Calculations on InP (-1% [111] uniaxial strain) with GGA-PBEsol yield a longitudinal sound speed in the polycrystalline material of 4.822 km/s, a v_t (polycrystal) of 2.592 km/s and a Debye temperature from elastic constants of 293.9 K. Measurements on unstrained InP (F-43m) find a longitudinal speed of sound of 5.13 km/s. Measurements on unstrained InP (cubic, F-43m) find a Debye temperature of 420 K (300 K). Measurements on unstrained InP (zincblende, F-43m) find a transverse speed of sound of 3.103 km/s (300 K, one of two shear modes).

Calculations on NaGe3 [Pm-3m] with PET-OMAD-S (machine-learned potential) yield a longitudinal sound speed in the polycrystalline material of 3.845 km/s, a v_t (polycrystal) of 1.927 km/s and a Debye temperature from elastic constants of 242.2 K.

Calculations on cubic BaSnO3 [Pm-3m] (at 20 GPa) with PET-OMAD-S (machine-learned potential) yield a longitudinal sound speed in the polycrystalline material of 7.177 km/s, a v_t (polycrystal) of 3.990 km/s and a Debye temperature from elastic constants of 567.9 K. Measurements on BaSnO3 (Pm-3m) find a longitudinal speed of sound of 6.37 km/s (at 95% of full density, at room temperature, by ultrasonic pulse-echo, on a polycrystal). Measurements on BaSnO3 (cubic, Pm-3m) at ambient pressure find a transverse speed of sound of 3814 m/s, or 3.814 km/s (ceramic, about 95% dense, ultrasonic pulse-echo) and a Debye temperature of 522 K (ceramic, from elastic constants, about 95% dense, ultrasonic pulse-echo).

With GGA-PBEsol, we obtain for HAlO2 [Pmn21] (+3% biaxial strain in the (001) plane) a longitudinal sound speed in the polycrystalline material of 9.637 km/s, a v_t (polycrystal) of 6.157 km/s and a Debye temperature from elastic constants of 1038 K. When unstrained HAlO2 (Pmn21) is measured, the longitudinal speed of sound is 10.04 km/s (single crystal, 295 K, Brillouin scattering) and the transverse speed of sound is 6.41 km/s (single crystal, 295 K, Brillouin scattering).